DFT results

Compound & Symmetry & System & Method & Volume [Å³/atom] & measured \\
\hline
C$_{6}$H$_{18}$BGaO & #14 & at 1 GPa & optB88-vdW & 8.0 & C6H18BGaO (P21/c) at ambient pressure: volume 9.26 Å³/atom (190 K, diffraction) \\
AgZrNO & #123 & at 5 GPa & r2SCAN-L & 12.1 & - \\